DFT results

cubic potassium hexabromoselenate (space group Fm-3m, #225), +0.75% biaxial strain in the (001) plane | SevenNet-l3i5 (machine-learned potential) | volume 34.2 Å³/atom; vs experiment: unstrained K2SeBr6 (Fm-3m): volume 30.91 Å³/atom (diffraction)
ZnFe2S4 (space group Fd-3m) | PBEsol | volume 15.4 Å³/atom
orthorhombic Al4Cu3Ag3La2 (space group Amm2, #38), -1.6% uniaxial strain along [010] | r²SCAN | volume 18.4 Å³/atom
wurtzite silver(I) bromide | PBEsol | volume 28.9 Å³/atom; vs experiment: AgBr (Fm-3m): volume 24.04 Å³/atom (diffraction)
orthorhombic Sn2Ag3Cu3 (space group Pmm2, #25), -1% biaxial strain in the (001) plane | PET-OMAD-S (machine-learned potential) | volume 16.0 Å³/atom
orthorhombic Ti2TaHfSi4 (space group Pmmm, #47) | PET-OMAD-S (machine-learned potential) | volume 15.3 Å³/atom
trigonal AlBP2 (space group P-3m1, #164), at 0.5 GPa | PBE+D3(BJ) | volume 14.2 Å³/atom
monoclinic CSi7 (space group Cm, #8), +1.5% biaxial strain in the (001) plane | PBEsol | volume 17.5 Å³/atom
orthorhombic Al8Co3Ir5 (space group Pmmm, #47) | SevenNet-l3i5 (machine-learned potential) | volume 12.9 Å³/atom
monoclinic ordered Sn0.5Ge0.5 (space group Pm, #6) | PET-MAD-S 1.6 (machine-learned potential) | volume 29.0 Å³/atom
rhombohedral TaBiSr2O6 (space group R-3, #148), +2% biaxial strain in the (0001) plane | PET-OMAD-S+D3(BJ) (machine-learned potential) | volume 14.7 Å³/atom
L10 PdAu | WC | volume 15.8 Å³/atom
HfWO4 (space group P21/c), +1% uniaxial strain along [010] | MACE-MPA-0 (machine-learned potential) | volume 12.6 Å³/atom
tetragonal Ru9MoNb2 (space group P4/mmm, #123) | r²SCAN | volume 14.4 Å³/atom
gamma-silicon nitride, -1% biaxial strain in the (001) plane | CHGNet 0.3.0 (machine-learned potential) | volume 8.3 Å³/atom; vs experiment: unstrained Si3N4 (P63/m): volume 10.39 Å³/atom (150 K, diffraction)
tetragonal ordered Zr0.5Ti0.5Se2 (space group P-4m2, #115) | PBEsol | volume 21.9 Å³/atom; vs experiment: Zr0.5Ti0.5Se2 (P2/m): volume 23.13 Å³/atom (diffraction)
trigonal ordered Mg0.125Hg0.875O (space group P3m1, #156) | SevenNet-0 (machine-learned potential) | volume 17.6 Å³/atom
rhombohedral SnCoS3 (space group R3c, #161), spins ferromagnetic | PBE | volume 18.4 Å³/atom
monoclinic Fe3Ru3La2Si4 (space group P2/m, #10), -0.5% uniaxial strain along [010] | MACE-MPA-0 (machine-learned potential) | volume 16.1 Å³/atom
cubic ordered K0.75Rb0.25NaS (space group P-43m, #215) | PET-OMat-S (machine-learned potential) | volume 30.4 Å³/atom
CuAlNCl (space group R3m) | PBE+D3(BJ) | volume 15.6 Å³/atom
orthorhombic ordered W0.75Mo0.25Se2 (space group Imm2, #44), +1.5% uniaxial strain along [001] | rVV10 | volume 21.6 Å³/atom
rhombohedral Al2Nb5C3 (space group R-3m, #166) | PET-OMAD-S (machine-learned potential) | volume 13.7 Å³/atom
Ge2TeS (space group P4/mmm) | r²SCAN | volume 23.4 Å³/atom